Calculated properties

* monoclinic Dy₆WO₁₂ (space group P2₁/c, #14): r²SCAN highest zone-centre vibrational wavenumber excluding the longitudinal-optical (LO) shift 846 cm-1
* orthorhombic ScTaB₄ (space group Pbam, #55): r²SCAN highest zone-centre vibrational wavenumber excluding the longitudinal-optical (LO) shift 967 cm-1, frequency of the lowest-lying optical mode 108 cm-1, r.m.s. frequency √⟨ω²⟩ of the vibrational modes 513 cm-1
* tetragonal hafnium titanate (space group I4₁/amd, #141): r2SCAN+U highest zone-centre vibrational wavenumber excluding the longitudinal-optical (LO) shift 924 cm-1, fraction of the total IR intensity in the strongest line 49 %, integrated intensity of the strongest infrared band 3686 km/mol per formula unit, total IR intensity per unit volume 103.46 km/mol per Å³, frequency ω of the phonon with the highest infrared intensity 688 cm-1
* hexagonal KNdO₂ (space group P6₃/mmc, #194): r2SCAN+rVV10 highest zone-centre vibrational wavenumber excluding the longitudinal-optical (LO) shift 469 cm-1, frequency ω of the phonon with the highest infrared intensity 232 cm-1, fraction of the total IR intensity in the strongest line 79 %, integrated intensity of the strongest infrared band 2114 km/mol per formula unit, total IR intensity per unit volume 38.17 km/mol per Å³
* trigonal beryllium molybdate (space group P3₁21, #152): r²SCAN highest zone-centre vibrational wavenumber excluding the longitudinal-optical (LO) shift 1028 cm-1, frequency of the most intense Raman mode in the 700–1400 cm⁻¹ range 1008 cm-1, scattering efficiency S of the strongest band at Raman shifts from 700 to 1400 cm⁻¹ 298.4 10⁻⁹ per cm and steradian, area of the most intense Raman band in the 700–1400 cm⁻¹ range as a percentage of the full-spectrum area 46 %, total Raman dS/dΩ (non-LO modes, 700–1400 cm⁻¹) 389.1 10⁻⁹ per cm and steradian
* orthorhombic BaSrCuO₃ (space group Imm2, #44): r2SCAN+U highest zone-centre vibrational wavenumber excluding the longitudinal-optical (LO) shift 493 cm-1, fraction of the total IR intensity in the strongest line 21 %, integrated intensity of the strongest infrared band 722 km/mol per formula unit, total IR intensity per unit volume 36.89 km/mol per Å³, frequency ω of the phonon with the highest infrared intensity 314 cm-1
* orthorhombic Sc₃HfN₄ (space group Cmmm, #65): r²SCAN highest zone-centre vibrational wavenumber excluding the longitudinal-optical (LO) shift 640 cm-1
* delafossite CuRhO₂: r2SCAN+U highest zone-centre vibrational wavenumber excluding the longitudinal-optical (LO) shift 686 cm-1, fraction of the total IR intensity in the strongest line 79 %, integrated intensity of the strongest infrared band 1198 km/mol per formula unit, total IR intensity per unit volume 32.46 km/mol per Å³, frequency ω of the phonon with the highest infrared intensity 567 cm-1
* orthorhombic scandium molybdate (space group Pbcn, #60): r²SCAN highest zone-centre vibrational wavenumber excluding the longitudinal-optical (LO) shift 1007 cm-1, IR intensity ratio I_max(770–1250 cm⁻¹)/I_total(full spectrum) 16 %, maximum IR mode intensity (770–1250 cm⁻¹) 3159 km/mol per formula unit, ΣI_IR/V (770–1250 cm⁻¹) 46.03 km/mol per Å³, frequency of the strongest IR mode between 770 and 1250 cm⁻¹ 825 cm-1
* orthorhombic CsZnScS₃ (space group Pnma, #62): r2SCAN+rVV10 highest zone-centre vibrational wavenumber excluding the longitudinal-optical (LO) shift 372 cm-1, fraction of the total IR intensity in the strongest line 32 %, integrated intensity of the strongest infrared band 781 km/mol per formula unit, total IR intensity per unit volume 15.74 km/mol per Å³
* trigonal NiAs₂O₆ (space group P3̄1m, #162): r2SCAN+U highest zone-centre vibrational wavenumber excluding the longitudinal-optical (LO) shift 751 cm-1, fraction of the total IR intensity in the strongest line 47 %, integrated intensity of the strongest infrared band 2814 km/mol per formula unit, total IR intensity per unit volume 68.28 km/mol per Å³, frequency ω of the phonon with the highest infrared intensity 556 cm-1
* thortveitite (scandium disilicate): r²SCAN highest zone-centre vibrational wavenumber excluding the longitudinal-optical (LO) shift 1159 cm-1, IR intensity ratio I_max(770–1250 cm⁻¹)/I_total(full spectrum) 21 %, maximum IR mode intensity (770–1250 cm⁻¹) 2243 km/mol per formula unit, ΣI_IR/V (770–1250 cm⁻¹) 43.75 km/mol per Å³, frequency of the strongest IR mode between 770 and 1250 cm⁻¹ 892 cm-1
* monoclinic calcium metavanadate (space group C2/m, #12): r²SCAN highest zone-centre vibrational wavenumber excluding the longitudinal-optical (LO) shift 1001 cm-1, frequency of the most intense Raman mode in the 120–400 cm⁻¹ range 162 cm-1, scattering efficiency S of the strongest band at Raman shifts from 120 to 400 cm⁻¹ 535.2 10⁻⁹ per cm and steradian, area of the most intense Raman band in the 120–400 cm⁻¹ range as a percentage of the full-spectrum area 23 %, total Raman dS/dΩ (non-LO modes, 120–400 cm⁻¹) 1259.4 10⁻⁹ per cm and steradian [experimental value: highest zone-centre phonon = 958 cm⁻¹ (powder, Raman spectroscopy)]
* orthorhombic K₂HgCl₄ (space group Cmmm, #65): r2SCAN+rVV10 highest zone-centre vibrational wavenumber excluding the longitudinal-optical (LO) shift 202 cm-1, frequency of the most intense Raman mode in the 120–400 cm⁻¹ range 201 cm-1, scattering efficiency S of the strongest band at Raman shifts from 120 to 400 cm⁻¹ 149.7 10⁻⁹ per cm and steradian, area of the most intense Raman band in the 120–400 cm⁻¹ range as a percentage of the full-spectrum area 59 %, total Raman dS/dΩ (non-LO modes, 120–400 cm⁻¹) 205.6 10⁻⁹ per cm and steradian
* orthorhombic NaPd₃Hg₅ (space group Amm2, #38): r²SCAN highest zone-centre vibrational wavenumber excluding the longitudinal-optical (LO) shift 213 cm-1, frequency of the lowest-lying optical mode -6 cm-1
* trigonal thorium molybdate (space group P3̄m1, #164): r²SCAN highest zone-centre vibrational wavenumber excluding the longitudinal-optical (LO) shift 989 cm-1, scattering efficiency S of the strongest band at Raman shifts from 700 to 1400 cm⁻¹ 321.2 10⁻⁹ per cm and steradian, area of the most intense Raman band in the 700–1400 cm⁻¹ range as a percentage of the full-spectrum area 35 %, total Raman dS/dΩ (non-LO modes, 700–1400 cm⁻¹) 612.5 10⁻⁹ per cm and steradian